DFT results

* Cu2Y3(110) slab (space group No. 65), 8.5 Å film: DFT-PBEsol work function 3.20 eV
* PbCsCl2Br (space group No. 65), Au incorporated on the Pb sublattice, 1 in 6: DFT-HSE06 computed widest gap near the Fermi level 2.281 eV, computed gap between filled and empty levels 0.000 eV; vs measured: undoped PbCsCl2Br (alloy, Pnma): band gap = 2.88 eV
* MoV(101) slab (space group No. 129), 10.9 Å film: DFT-r2SCAN density of states within about 0.2 eV of the Fermi level 0.855 states/eV per atom
* KCsC2(010) slab (space group No. 62), 5.9 Å film: DFT-PBEsol ionization energy 3.04 eV
* Hf3Ge2 (space group P4/mbm), Rh substituting for Ge, 1 in 12: DFT-r2SCAN density of states within about 0.4 eV of the Fermi level 0.644 states/eV per atom
* C15 Cr2Nb (space group No. 227), Ag incorporated on the Nb sublattice, 1 in 8: rev-vdW-DF2 density of states within about 0.4 eV of the Fermi level 0.988 states/eV per atom
* BiSb5Se6Te3 (space group No. 1), neutral Sb vacancy (site 1 of 5), 30-atom cell: r2SCAN+D3(BJ) mean outward shift of the defect site's first shell of neighbours 0.053 Å, largest shift of a host atom 0.325 Å
* Ti2HfSe, (110)-oriented slab, about 10 Å thick (on the ordered crystal's own axes), with V for the outermost Ti: DFT-PBEsol work function 3.63 eV
* BaBePH (space group P3m1), (11-20) surface, 6.0 Å film: DFT-PBEsol ionization energy 3.72 eV
* Al3Ni2Ce (space group No. 191), Sr incorporated on the Ce sublattice, 1 in 6: DFT-HSE06 density of states within about 0.4 eV of the Fermi level 0.560 states/eV per atom
* Ta2NaKO6 (space group No. 225), Li incorporated on the Na sublattice, 1 in 4: DFT-PBEsol computed widest gap near the Fermi level 2.190 eV, computed gap between filled and empty levels 2.190 eV
* TiRb2F5(010) slab (space group No. 71), 9.5 Å film: DFT-HSE06 (remark: doubtful: it includes the strain energy of another functional's geometry) surface energy 0.50 J/m2
* AlGaRhRuTa2 (space group No. 38): HISS density of states within about 0.4 eV of the Fermi level 0.306 states/eV per atom, energy of mixing from Ta2Rh2GaAl and Ta2Ru2GaAl in the P-6m2 structure -19.98 meV/atom
* Pd3Ge4 (space group No. 166): MACE-MPA-0 (machine-learned potential) volume 17.8 Å³/atom
* AuTlS2 (space group P4/mbm), Co substituting for Au, 1 in 8: BLYP (remark: doubtful: it includes the strain energy of another functional's geometry) substitution energy -0.56 eV
* Al4Co2Mn (space group No. 166): DFT-PBEsol lattice constant a 4.054 Å, lattice constant c 19.24 Å
* Pt2MoSe2S3Te (space group No. 1): r2SCAN+rVV10 energy of mixing from MoPt2Se5Te and MoPt2S5Te in the Cm structure -1.300 meV/atom
* Sc4Ir3 (space group R-3m), La substituting for Sc (7-fold site), 1 in 16: DFT-r2SCAN density of states within about 0.4 eV of the Fermi level 0.467 states/eV per atom
* Sc3Ge4 (space group No. 63): DFT-r2SCAN lattice constant a 3.837 Å, lattice constant b 10.13 Å, lattice constant c 13.65 Å
* Sc2YN3 (space group No. 164), neutral Y vacancy, 24-atom cell: DFT-r2SCAN mean outward shift of the defect site's first shell of neighbours 0.140 Å, largest shift of a host atom 0.144 Å
* Ga8Cd2P8SeS (space group No. 6): DFT-HSE06 volume 21.5 Å³/atom
* Cu2TeSe3 (space group No. 9): DFT-r2SCAN computed band gap 0.53 eV
* Ag2Gd(001) slab (space group No. 139), 13.9 Å film: DFT-HSE06 net magnetic moment 2.48 μB/atom
* BiIrS (space group No. 29), Pb incorporated on the Bi sublattice, 1 in 8: r2SCAN+SOC (remark: doubtful: it includes the strain energy of another functional's geometry) substitution energy 0.44 eV
* Sn2TiS2Te4 (space group No. 12): rev-vdW-DF2 volume 27.4 Å³/atom
* GdFeO3-type lanthanum titanium trioxide, Sr incorporated on the La sublattice, 1 in 8: DFT-PBEsol density of states within about 0.4 eV of the Fermi level 0.432 states/eV per atom
* Ba4SbTe2Br(100) slab (space group No. 139), 10.3 Å film: DFT-r2SCAN computed smallest direct gap 0.997 eV
* MnAlF5 (space group Cmcm), Fe substituting for Mn, 1 in 6: DFT-PBEsol net spin moment of the cell 29 μB, largest spin moment on one atom 4.279 μB
* Mo2RuAl5 (space group P4/mmm), neutral Al vacancy (next to 8 Al and 4 Mo), 32-atom cell, from the pure elements: PET-MAD-S 1.6 (machine-learned potential) formation energy 1.55 eV
* FeY8Sb3Se4 (space group No. 166): PBEsol+DMFT largest lasting moment of a d shell in the paramagnet 0.417 μB, largest instantaneous moment of a d shell 1.782 μB, mass enhancement of the quasiparticles 1.085
* Ag5Ba3(010) slab (space group No. 63), 11.6 Å film: DFT-PBEsol surface energy 0.45 J/m2
* AuYO(100) slab (space group No. 129), 3.8 Å film: DFT-PBEsol surface energy 0.98 J/m2